Simulation summary

Task: estimate the r²SCAN50 result for thortveitite-type Sc2Ge2O7 in C2/m (at 6 GPa).
Answer: theoretical VBM–CBM gap 10.0 eV

Task: estimate the r²SCAN+rVV10 result for tetragonal InNi2Co in I-4m2, no. 119.
Answer: theoretical VBM–CBM gap 0.0 eV

Task: estimate the HSE06 result for hexagonal GaInS3 in P61, no. 169.
Answer: theoretical VBM–CBM gap 3.2 eV
In experiments on GaInS3 (P61), the band gap is 2.73 eV (imaging spectroscopic ellipsometry).

Q: What does sX-LDA give for orthorhombic AgTa3 in Cmmm, no. 65 (at 8 GPa)?
A: The theoretical VBM–CBM gap is 0.0 eV.

Q: What does LAK give for monoclinic GaIn2P2As in Cm, no. 8?
A: The theoretical VBM–CBM gap is 1.3 eV.

Q: What does r2SCAN give for monoclinic K4CuAgSbBi in Cm, no. 8 (+0.5% uniaxial strain along [001])?
A: The theoretical VBM–CBM gap is 1.3 eV.

Q: What does r2SCAN give for orthorhombic ordered Cd0.25Hg0.75S0.75Se0.25 in Amm2, no. 38?
A: The theoretical VBM–CBM gap is 0.0 eV.

Task: estimate the HSE06 result for rhombohedral SnCdPb2Te4 in R3m, no. 160 (-1% uniaxial strain along [0001]) (remark: doubtful: the cell may not be fully relaxed).
Answer: theoretical VBM–CBM gap 0.6 eV